Task: estimate the HSE12s result for W5Nb2 (R-3m) (ε_biax = +1% in the (0001) plane).
Answer: average volume per atom 16.4 Å3/atom

Task: estimate the TPSS result for ZrTa2NbB4 (Pmm2).
Answer: average volume per atom 11.8 Å3/atom

Task: estimate the DFT-HSE06 result for SnCa2SrO (P4/mmm).
Answer: average volume per atom 24.2 Å3/atom

Task: estimate the DFT-PBEsol result for Ti5Si (Cmmm) (remark: doubtful: it relaxed to a cell whose proportions differ from the given one's by over 8%).
Answer: average volume per atom 15.6 Å3/atom

Q: What does DFT-PBEsol give for SrSnTe2 (R-3m)?
A: The average volume per atom is 33.9 Å3/atom.

Q: What does DFT-HSE06 give for VCuN2 (R-3m)?
A: The average volume per atom is 9.3 Å3/atom.

Task: estimate the r²SCAN+SOC result for Nb2ScSi2 (P4/mbm).
Answer: average volume per atom 16.4 Å3/atom

Q: What does DFT-HSE06 give for In2Al4P3As3 (P3m1) (-1% biaxial strain in the (0001) plane)?
A: The average volume per atom is 23.1 Å3/atom.

In experiments on PtS (P42/mmc), the volume is 18.36 Å³/atom (diffraction).
Q: What does DFT-r2SCAN give for PtS (platinum monosulfide) (P42/mmc)?
A: The average volume per atom is 18.7 Å3/atom.

Q: What does DFT (LDA) give for Sc3NiAl5 (P-62m)?
A: The average volume per atom is 16.8 Å3/atom.

Q: What does mBEEF give for AlRuW (P3112)?
A: The average volume per atom is 14.2 Å3/atom.

Task: estimate the mBEEF result for Al3NiCo2 (P4/mmm).
Answer: average volume per atom 11.3 Å3/atom

Q: What does LAK give for ZrAl (P-3m1)?
A: The average volume per atom is 21.0 Å3/atom.

Task: estimate the DFT-HSE06 result for AlGa3N3Sb (Cm).
Answer: average volume per atom 14.5 Å3/atom

Task: estimate the LAK result for HgCd2MgSSe3 (Pm).
Answer: average volume per atom 28.7 Å3/atom

Q: What does vdW-DF3-opt1 give for SnPt2TiSr (I-4m2)?
A: The average volume per atom is 21.3 Å3/atom.

Task: estimate the DFT-PBEsol result for VMo2N3 (R32).
Answer: average volume per atom 9.4 Å3/atom

Task: estimate the PET-OMAD-S (machine-learned potential) result for AlGaIn2As4 (Amm2).
Answer: average volume per atom 25.4 Å3/atom

Task: estimate the PET-OMAD-S (machine-learned potential) result for WCaSe4 (I41/a).
Answer: average volume per atom 26.6 Å3/atom

Q: What does DFT-r2SCAN give for ordered Hg0.75Cd0.25Se (R3m)?
A: The average volume per atom is 29.4 Å3/atom.

Task: estimate the PET-OMat-S (machine-learned potential) result for In5N2P2Sb (R3m).
Answer: average volume per atom 23.6 Å3/atom

Task: estimate the rVV10 result for BSeCl (Amm2).
Answer: average volume per atom 24.0 Å3/atom

Q: What does SOGGA give for Zn6Te5O (Pm)?
A: The average volume per atom is 24.5 Å3/atom.

Q: What does SCAN give for Ti2HfC2N (P3m1)?
A: The average volume per atom is 10.6 Å3/atom.

Task: estimate the TM result for Cd2Ag3 (Immm).
Answer: average volume per atom 17.9 Å3/atom

Task: estimate the DFT-HSE06 result for Ga3ScO6 (P-6m2).
Answer: average volume per atom 10.9 Å3/atom

Task: estimate the DFT-r2SCAN result for PbAlPt (F-43m).
Answer: average volume per atom 21.2 Å3/atom

Q: What does DFT-PBEsol give for MnFeCo6B4 (Amm2)?
A: The average volume per atom is 8.5 Å3/atom.

Task: estimate the DFT-r2SCAN result for Bi3GaAl2Rb3H3 (R3) (+1% uniaxial strain parallel to [1-100]).
Answer: average volume per atom 28.2 Å3/atom

Task: estimate the OFR2 result for NaAuBaSe2 (P2/c).
Answer: average volume per atom 28.8 Å3/atom

Task: estimate the DFT (LDA) result for Ti6Si2C (P-62m).
Answer: average volume per atom 13.5 Å3/atom

Task: estimate the DFT-PBEsol result for AgPdZn3 (C2/c) (at a pressure of 7.5 GPa).
Answer: average volume per atom 13.7 Å3/atom